Computed values

- ordered Ga0.25Al0.25In0.5As [P2/m]: PBEsol volume 20.9 Å³ per atom
- Na4InI5 [Immm]: vdW-DF3-opt1 volume 34.4 Å³ per atom
- Ge7Si [R3m]: mBEEF computed smallest direct gap 0.641 eV
- Hf3RuGa2 [P4/mmm]: PBEsol formation energy -0.46 eV per atom
- GaAl2N3 [P3m1], (0001) in-plane biaxial strain of -2%: r2SCAN computed smallest direct gap 3.638 eV [observed: GaAl2N3 (alloy, P63mc): band gap 4.87 eV (film, optical transmittance and reflectance)]
- CaHfNb2B8 [Immm]: BEEF-vdW volume 9.9 Å³ per atom
- ScHfZnCd [P4mm]: r2SCAN formation energy -0.23 eV per atom
- Ge3Si2 [Imm2]: r2SCAN lattice constant a 3.943 Å, lattice constant b 3.945 Å, lattice constant c 27.80 Å, density 4.210 g/cm³, mean distance to the nearest neighbour 2.401 Å